B2 TiAl (space group Pm-3m) by DFT (PBE) -> density of states within about 0.2 eV of the Fermi level 1.188 states/eV per atom, mean Fermi velocity 2.715 10⁵ m/s
Sb₂Te₃, 2D sheet, both in-plane lattice constants changed by +1.5% by r2SCAN+D3(BJ) -> calculated band gap 0.8 eV
monoclinic AuCu₂SbO₄ (space group No. 10) by DFT (PBEsol) -> density of states within about 0.2 eV of the Fermi level 0.501 states/eV per atom
CuSnF6 (space group R-3) by DFT (PBEsol) -> lattice constant a 5.183 Å, lattice constant c 13.86 Å, density 4.576 g/cm³, mean distance to the nearest neighbour 1.993 Å, shortest distance from Sn to its first shell of neighbours 1.992 Å, longest distance from Sn to its first shell of neighbours 1.992 Å [expt.: a = 5.13, c = 13.82 Å (diffraction)]
tetragonal BaCaTi₂O₆ (space group No. 99) by DFT (PBE) (remark: doubtful) -> elastic constant C44 32.05 GPa, hole mass (harmonic mean over directions) 1.587 m_e
hexagonal MoSiC₂ (space group No. 186), +1% (0001) biaxial strain by DFT (PBE) -> lowest optical phonon at the zone centre (negative if imaginary) 80.57 cm⁻¹
tetragonal In₄P₂AsSb (space group No. 115), -1.5% (001) biaxial strain by PW91 -> volume 29 Å³ per atom
tetragonal ordered Mg₀.₅Zn₀.₅O (space group No. 115), -0.8% (110) biaxial strain by DFT (PBE) -> strain normal to the (110) plane 1.110 %
Mo₃SSe₂Te₃, 2D sheet by MACE-MPA-0 (machine-learned potential) (remark: doubtful: it includes the strain energy of another functional's geometry) -> formation energy -0.3 eV per atom
rhombohedral HfTa₂WC₄ (space group No. 160) by PET-MAD-S 1.6 (machine-learned potential) -> shear modulus (Hill average) 149.2 GPa, Young's modulus (Hill average) 376.1 GPa, elastic constant C11 452.6 GPa, elastic constant C12 146.4 GPa, elastic constant C13 188.4 GPa, elastic constant C33 406.8 GPa
rhombohedral Mo₂N (space group No. 166), -0.75% (0001) biaxial strain by DFT (PBEsol) -> density of states within about 0.2 eV of the Fermi level 0.565 states/eV per atom, mean Fermi velocity 4.058 10⁵ m/s
Sc4InAl2N7 (space group R3m) by DFT (PBE) -> volume 11 Å³ per atom
AlAsO4 (space group I-4) by DFT (PBEsol) -> formation energy -2.0 eV per atom [expt.: AlAsO4 (P3121): formation enthalpy = -1431.1 kJ/mol (298.15 K)]
hexagonal TaNi₆Al (space group No. 194) by DFT (PBE) -> largest spin moment on one atom 0.000 μB
Mg3Sb2 (space group P-3m1), -1% biaxial strain in the (10-10) plane by PW91 (remark: without LO-TO splitting) -> highest zone-center phonon frequency 250 cm⁻¹
cubic antiperovskite Na₃OI by DFT (r2SCAN) -> mean electron effective mass 0.30 electron masses